First-principles data

formula	symmetry	case	method	volume [Å³ per atom]	observed
wurtzite MgTe	P6₃mc, No. 186	+1.5% equibiaxial strain in (0001)	optB88-vdW	35.1	unstrained MgTe (P63mc): volume 32.42 Å³/atom (diffraction)